{"compound": "LaCeNiO4", "space_group": "I4mm", "method": "DFT-PBE", "remark": "doubtful", "cell volume per atom [Å³/atom]": 13.2}
{"compound": "AgInCl4", "space_group": "C2/m", "method": "DFT (LDA)", "cell volume per atom [Å³/atom]": 23.2}
{"compound": "BaSc2ZrO6", "space_group": "P4/mmm", "method": "DFT-r2SCAN", "cell volume per atom [Å³/atom]": 12.9}
{"compound": "beta-stannous selenide", "method": "DFT (LDA)", "cell volume per atom [Å³/atom]": 25.1, "measured": "SnSe (Fm-3m): volume 27.27 Å³/atom (diffraction)"}